PET-MAD-S 1.6 (machine-learned potential) run on Tl2TeCl6 [Fm-3m], -1% uniaxial strain along [001] finished: atomic volume = 28.8 Å³ per atom; vs observed: unstrained Tl2TeCl6 (Fm-3m): volume 28.68 Å³/atom (diffraction)
GFN1-xTB (tight binding) run on ordered CoGe0.25Si0.75 [R3] finished: atomic volume = 11.6 Å³ per atom
SevenNet-l3i5 (machine-learned potential) run on RuCuAl4 [P4/mmm] finished: atomic volume = 16.8 Å³ per atom
r²SCAN run on zinc-blende aluminum nitride finished: atomic volume = 10.5 Å³ per atom; vs observed: AlN (P63mc): volume 10.43 Å³/atom (diffraction)
LDA run on ordered WGe0.5Si1.5 [I41md], uniaxial [001] strain of -1% finished: atomic volume = 13.5 Å³ per atom
RPBE run on SrMgCuSb2 [P3m1] finished: atomic volume = 29.2 Å³ per atom
r²SCAN run on BaAu2Se2 [I4/mmm] finished: atomic volume = 24.8 Å³ per atom
r²SCAN run on CaMoO3 [Pm-3m], at 20 GPa finished: atomic volume = 11.2 Å³ per atom; vs observed: CaMoO3 (Pnma) at ambient pressure: volume 11.84 Å³/atom (diffraction)